DFT results

According to PBE, rhombohedral HfTiCSi in R3m, rhombohedral (at a pressure of 6 GPa) has a cell length a of 3.139 Å, a lattice constant c of 19.57 Å, a density of 7.945 g/cc and a mean nearest-neighbour distance of 2.294 Å. At the PBE0@PBE level, monoclinic Ge2Sb2S2Te3 in Cm, monoclinic (at a pressure of 4 GPa) (remark: doubtful: the step to a band edge, which was taken from another method's bands, may not hold here) shows a computed E_gap of 0.93 eV. At the WC level, rhombohedral VHfO4 in R-3m, rhombohedral shows a net magnetic moment μ of 0.17 μB/atom. Experimentally, unstrained In2Ba2O5 (Ima2) has a volume of 16.97 Å³/atom (diffraction). According to PBE, brownmillerite In2Ba2O5 (uniaxially strained by +1.5% along [001]) has a volume of 17.7 Å³/atom.